First-principles data

nickeline (NiAs), at 2.5 GPa by PET-MAD-S 1.6 (machine-learned potential) => atomic volume 13.8 Å³/atom [observed: NiAs (P63/mmc) at ambient pressure: volume = 14.07 Å³/atom (diffraction)]
FeNi3B4 [Cm] by PW91 => calculated band gap 0.00 eV
NiCu [Pm-3m] by r²SCAN (remark: doubtful) => average DOS within approximately ±0.2 eV of the Fermi level 1.143 states/eV per atom, spin polarization P close to the Fermi level -74.25 %
InNbO2 [R-3m] by GGA-PBEsol => E$_f$ -1.73 eV/atom
WMoS$_2$Se$_2$ [P3m1] by SCAN (remark: doubtful: it includes the strain energy of another functional's geometry) => E$_f$ -0.74 eV/atom
wurtzite CdS by GGA-PBEsol => average electron effective mass 0.12 m₀ [observed: electron mass = 0.2 m_e (300 K)]
Pb$_2$SSe, 2D sheet, uniaxial strain of +1% in the sheet plane, transverse to the shortest primitive vector by GGA-PBEsol => calculated band gap 1.15 eV
HfTi4NbC6 [P3m1] by optB88-vdW => atomic volume 10.9 Å³/atom
HfTiO$_4$ [P-3m1] by GGA-PBE => direction-averaged hole mass m$_h$ (harmonic mean) 1.429 m₀
fcc Y by RPBE => calculated band gap 0.00 eV [observed: Y (α, P63/mmc): band gap = 0 eV (a metal, no gap)]
Pt$_8$GeSi$_7$ [Pm], -2.25% (010) biaxial strain, out-of-plane dimension fixed by GGA-PBEsol => average DOS within approximately ±0.4 eV of the Fermi level 0.229 states/eV per atom, strain energy per atom 21.55 meV/atom, mean biaxial stress (tension positive) -10.48 GPa
LaYO$_3$ [P-3m1], +0.8% isotropic strain within the (0001) plane by LDA => cell parameter a 3.782 angstrom, unit-cell parameter c 11.55 angstrom, theoretical density 6.404 g/cm^3, average nearest-neighbor distance 2.315 angstrom, minimum first-shell distance around La 2.293 angstrom, longest center-to-vertex distance in the La coordination polyhedron 2.638 angstrom
1T-HfS$_2$ by GW (G0W0 from PBE) => calculated band gap 1.81 eV [observed: band gap = 1.96 eV]
CuAu-I GaAlAs$_2$, +2% isotropic strain within the (001) plane by GGA-PBEsol => min. optical phonon freq. at Γ (imag. as negative) 83.64 1/cm
Mg3Zn5O8 [P3m1], +3% uniaxial strain along [1-100] by GGA-PBE => calculated band gap 1.17 eV
Zn4S2SeTe [Pmm2], -3% biaxial strain in the (010) plane, other dimensions held by GGA-PBEsol (remark: doubtful) => mean clamped-ion dielectric constant 7.268, polarization-averaged long-wavelength refractive index 2.696
RbMnPdF$_5$ [Imma] by PBE+U => net spin moment 0.00 μ_B/atom
Te$_2$SO$_9$ [Cmmm], at 4 GPa by r²SCAN => average DOS within approximately ±0.4 eV of the Fermi level 0.150 states/eV per atom
antifluorite Mg2Sn [Fm-3m], on the lattice of Mg2Pb by r²SCAN (remark: doubtful: the gap is so narrow that the bands may be crossed or inverted) => calculated band gap 0.13 eV [observed: unstrained Mg2Sn (Fm-3m): band gap = 0.22 eV (300 K, indirect)]
Li$_2$HgSi$_2$O$_6$ [R-3] by GGA-PBE => theoretical density 4.130 g/cm^3, average nearest-neighbor distance 1.726 angstrom, cell parameter a 5.345 angstrom, avg. NN distance at the Hg site (6 neighbors) 2.419 angstrom
GeBiInTe$_4$, 2D sheet, uniaxial strain ε$_{xx}$ = -1.2%, x ∥ shortest lattice vector by GGA-PBE (remark: doubtful: the cells may differ in a second way, such as a distortion that only some of them made, so their differences needn't come from the stated change) => average nearest-neighbor distance 2.940 angstrom, height difference Δz between the highest and lowest atoms 11.08 angstrom, minimum first-shell distance around Ge 2.842 angstrom, longest center-to-vertex distance in the Ge coordination polyhedron 2.872 angstrom, transverse in-plane strain ε$_{trans}$ 1.510 %
PbSnBr4, sheet by HSE06@PBE => valence band maximum below the vacuum level 7.08 eV
CrBr$_2$ [C2/m] by PBE+D3(BJ) (remark: not the ground state) => shortest interatomic distance involving Cr 2.528 angstrom
NaLaHf$_2$O$_6$ [P4/mmm], at 9 GPa by r²SCAN => calculated band gap 4.26 eV